Computed values

PBE gives zinc-blende beryllium sulfide (-3% uniaxial strain along [111]) (remark: without LO-TO splitting) a maximum zone-center phonon frequency (no LO-TO splitting) of 595 cm⁻¹. LDA predicts that 1T-SnSSe (remark: without LO-TO splitting) has a maximum zone-center phonon frequency (no LO-TO splitting) of 306 cm⁻¹. PET-OMAD-S (machine-learned potential) gives rock-salt LiBr (Fm-3m) (remark: without LO-TO splitting) a maximum zone-center phonon frequency (no LO-TO splitting) of 175 cm⁻¹. When LiBr (Fm-3m) is measured, the highest zone-centre phonon is 171 cm⁻¹ (film, 295 K, far-infrared transmission minimum). PET-OMAD-S (machine-learned potential) predicts that ordered InP0.5As0.5 (P-4m2) (remark: without LO-TO splitting) has a maximum zone-center phonon frequency (no LO-TO splitting) of 297 cm⁻¹. PBEsol predicts that smithsonite (zinc carbonate) (R-3c) (remark: without LO-TO splitting) has a maximum zone-center phonon frequency (no LO-TO splitting) of 1404 cm⁻¹. When it is measured, the highest zone-centre phonon is 1408 cm⁻¹ (powder, Raman). PBE gives AlB2N2P (I-4m2) (remark: without LO-TO splitting) a maximum zone-center phonon frequency (no LO-TO splitting) of 925 cm⁻¹. LDA gives rock-salt lithium hydride (at 20 GPa) (remark: without LO-TO splitting) a maximum zone-center phonon frequency (no LO-TO splitting) of 951 cm⁻¹. When LiH (Fm-3m) at ambient pressure is measured, the highest zone-centre phonon is 590.4 cm⁻¹ (zone-centre TO phonon). LDA predicts that hexagonal nickel(II) telluride (remark: without LO-TO splitting) has a maximum zone-center phonon frequency (no LO-TO splitting) of 217 cm⁻¹. PBEsol gives Ca2PI (R-3m) (remark: without LO-TO splitting) a maximum zone-center phonon frequency (no LO-TO splitting) of 255 cm⁻¹. r2SCAN gives TiTaW2 (Cmm2) (remark: without LO-TO splitting) a maximum zone-center phonon frequency (no LO-TO splitting) of 220 cm⁻¹. PET-OMAD-S (machine-learned potential) gives rock-salt LaTe (Fm-3m) (remark: without LO-TO splitting) a maximum zone-center phonon frequency (no LO-TO splitting) of 145 cm⁻¹. PBEsol predicts that silver metasilicate (Cmcm) (remark: without LO-TO splitting) has a maximum zone-center phonon frequency (no LO-TO splitting) of 1077 cm⁻¹. SevenNet-0 (machine-learned potential) gives Hf2Pd (I4/mmm) (+1% biaxial strain in the (001) plane, other dimensions held) (remark: without LO-TO splitting) a maximum zone-center phonon frequency (no LO-TO splitting) of 148 cm⁻¹. PBEsol predicts that strontium hydride (Fm-3m) (remark: without LO-TO splitting) has a maximum zone-center phonon frequency (no LO-TO splitting) of 859 cm⁻¹. PBEsol gives h-scandium nitride (P63/mmc) (remark: without LO-TO splitting) a maximum zone-center phonon frequency (no LO-TO splitting) of 502 cm⁻¹. When ScN (Fm-3m) is measured, the highest zone-centre phonon is 340.7 cm⁻¹ (film, spectroscopic ellipsometry). MACE-MPA-0+D3(BJ) (machine-learned potential) gives CdBeSSe (P3m1) (remark: without LO-TO splitting) a maximum zone-center phonon frequency (no LO-TO splitting) of 540 cm⁻¹.